trigonal SnO2 [P-3m1, no. 164] by PBE+D3(BJ) → calculated density 6.100 g/cc, average nearest-neighbor distance ⟨dNN⟩ 2.117 Å, unit-cell edge length a 3.222 Å, c lattice constant 4.564 Å, O-site bond length averaged over the 3 nearest neighbours 2.117 Å; vs lab value: SnO2 (cassiterite, P42/mnm): density 6.9 g/cm³ (specific gravity)
monoclinic NbPt3S6Se2 [P2/m, no. 10], 4 GPa by DFT (LDA) → calculated energy gap 0.00 eV
hexagonal ZrTe [P-6m2, no. 187] by DFT-PBE → minimum optical phonon frequency ω_min at the Γ point (imaginary modes negative) 198.7 1/cm
tetragonal LaBiAl2O6 [P4/mmm, no. 123], using the LaYAl2O6 cell parameters by DFT-PBEsol → conduction-band effective mass 0.41 m_e
monoclinic In4Ga2P3As3 [Cm, no. 8] by DFT-PBE → atomic volume 26.0 A^3/atom
Li2O [Pn-3m] by MS2 → calculated energy gap 2.85 eV; vs lab value: Li2O (Fm-3m): optical gap 6.6 eV (optical absorption)
InGaN2 [P3m1], +0.75% biaxial strain in the (0001) plane by PET-OMAD-S (machine-learned potential) → minimum optical phonon frequency ω_min at the Γ point (imaginary modes negative) 101.3 1/cm
trigonal TaMoSe3Te [P3m1, no. 156] by DFT (LDA) → atomic volume 21.0 A^3/atom
trigonal ZrNb2V3N6 [P3m1, no. 156], uniaxial strain ε = -1% along [0001] by RPBE → atomic volume 10.1 A^3/atom
orthorhombic TiVO4 [Pmn21, no. 31], +1% (001) biaxial strain by MACE-MPA-0 (machine-learned potential) → strain energy per atom 1.709 meV/atom, direction-averaged in-plane stress σip (positive for tension) 2.608 GPa
hexagonal Ga2NP [P-6m2, no. 187], using the Al2NP cell parameters by rev-vdW-DF2 → average nearest-neighbor distance ⟨dNN⟩ 2.087 Å, Ga-site bond length averaged over the 3 nearest neighbours 2.087 Å
orthorhombic TiTaSiGe [Pmmm, no. 47] by DFT-r2SCAN → density of electronic states g(E) within roughly 0.2 eV on either side of the Fermi level 0.431 states/eV per atom
tetragonal PbSi4C5 [I-4m2, no. 119] by GFN1-xTB (tight binding) (remark: doubtful) → conduction-band effective mass 0.48 m_e
trigonal Mo2SeTe3 [P3m1, no. 156], +2.4% (0001) biaxial strain by DFT (LDA) (remark: doubtful: the gap is so narrow that the bands may be inverted) → conduction-band effective mass 0.78 m_e
cubic Ru [Fm-3m, no. 225] by DFT-r2SCAN → vt (polycrystal) 3.944 km s⁻¹, elastic-constant Debye temperature TD 546.5 K; vs lab value: Ru (P63/mmc): transverse speed of sound 3668 m/s, or 3.668 km/s (polycrystal, 293 K), Debye temperature 600 K (0 K)
rock-salt PbSe [Fm-3m], -1% biaxial strain in the (111) plane by DFT-PBE → strain energy per atom 1.347 meV/atom, direction-averaged in-plane stress σip (positive for tension) -0.714 GPa
monoclinic In4Ga2As3Sb3 [C2, no. 5], uniaxial strain ε = +1.2% along [001] by DFT-PBEsol → strain energy per atom 0.614 meV/atom, uniaxial tensile stress (negative in compression) 0.585 GPa
Mg6S3Te2Se [P31m], +1% biaxial strain in the (0001) plane by PET-OMAD-S (machine-learned potential) → atomic volume 26.6 A^3/atom
cubic Bi3InN4 [Pm-3m, no. 221] by LAK → atomic volume 16.5 A^3/atom
β-Fe2PO5 [I41/amd, no. 141], (001)-plane biaxial strain: +2%, cell clamped out of plane by DFT-PBEsol → net magnetization 0.00 μB per atom
tetragonal Ti2TaAg3 [P4/mmm, no. 123] by DFT-PBEsol → atomic volume 16.4 A^3/atom
orthorhombic Pb2BiTaO6 [Amm2, no. 38] by DFT-r2SCAN → conduction-band effective mass 0.56 m_e
hexagonal Hf4CdAlC2 [P-6m2, no. 187] by MACE-MPA-0 (machine-learned potential) → K0 125 GPa
rhombohedral ScAlO3 [R3c, no. 161] by rigid-ion Morse (force field) → atomic volume 10.0 A^3/atom; vs lab value: ScAlO3 (Pnma): volume 9.30 Å³/atom (293 K, diffraction)
2H-WSe2 [P63/mmc], +2.4% biaxial strain in the (0001) plane, other dimensions held by PBE+D3(BJ) → strain energy per atom 15.87 meV/atom, direction-averaged in-plane stress σip (positive for tension) 5.163 GPa
karrooite (MgTi2O5), shear strain of +2.25% between the [010] and [001] directions by CHGNet 0.3.0 (machine-learned potential) → strain energy per atom 1.001 meV/atom, stress in shear 1.237 GPa
orthorhombic K2PdAs2 [Cmcm, no. 63] by DFT-PBE → atomic volume 29.3 A^3/atom
orthorhombic PtSi [Pnma] by DFT-PBE → formation energy from the elements -0.67 eV per atom; vs lab value: formation enthalpy -120 kJ/mol (298.15 K)
rhombohedral VCr2AlO6 [R3, no. 146], -1% (0001) biaxial strain by HSEsol (remark: not the ground state) → net magnetization 0.80 μB per atom
monoclinic ZrTi5N6 [C2/m, no. 12] by PET-OMat-S (machine-learned potential) → atomic volume 10.1 A^3/atom
GaAl [R-3m], +3% biaxial strain in the (10-10) plane by MACE-MPA-0 (machine-learned potential) → strain energy per atom 6.789 meV/atom, direction-averaged in-plane stress σip (positive for tension) 1.954 GPa
Fe2PtNi2 [I4mm] by rSCAN → density of electronic states g(E) within roughly 0.2 eV on either side of the Fermi level 0.639 states/eV per atom, degree of spin polarisation around EF -51.30 %, maximum local spin moment 3.005 μ_B